HSE06+D3 run on α-CF4 (C2/c), at 1 GPa finished: V/N = 12.0 A^3/atom; vs experimental value: CF4 (C2/c) at ambient pressure: volume = 13.28 Å³/atom (diffraction)
rev-vdW-DF2 run on Mg2Ge3ZnO6 (Pm) finished: E_f = -1.70 eV/atom
PBEsol+SOC run on intermetallic BaMn2Al2 (I4/mmm, tetragonal) finished: electronic density of states near the Fermi level (within about 0.2 eV) = 1.322 states/eV per atom, largest local spin magnetic moment μ_spin = 3.291 Bohr magnetons, maximum absolute m_orb over all atomic sites = 0.007 Bohr magnetons
QSGW run on zinc bromide ZnBr2 (I-42d, tetragonal) finished: calculated direct gap E_g,dir = 6.522 eV
HSE06+BSE run on scheelite-type YVO4 (I41/a, tetragonal) finished: ground-state direct-exciton binding energy = 1.040 eV, optical gap (lowest bright exciton) = 3.816 eV, refractive index n at 589 nm with electron-hole interaction = 2.257; vs experimental value: YVO4 (zircon type, I41/amd): refractive index = 1.98 (at 589 nm, synthetic)
LDA run on BeHg3SeTe3 (Amm2, orthorhombic), at 2 GPa finished: calculated VBM–CBM gap = 0.00 eV
r2SCAN+rVV10 run on ZnWO4 (C2/c) finished: unit-cell edge length a = 6.456 Å, length of lattice vector b = 12.32 Å, c-axis lattice parameter = 4.776 Å, density = 7.348 g cm⁻³, nearest-neighbor distance averaged over all atoms = 1.851 Å, interaxial angle β in the conventional cell = 131.8 °; vs experimental value: ZnWO4 (sanmartinite (wolframite type), P2/c): density = 7.872 g/cm³ (298 K, X-ray density, X-ray diffraction)
DD-RSH-CAM run on sodium lithium lead chloride NaLiPb2Cl6 (R3, rhombohedral), on the lattice of NaLiSn2Cl6 finished: calculated VBM–CBM gap = 5.78 eV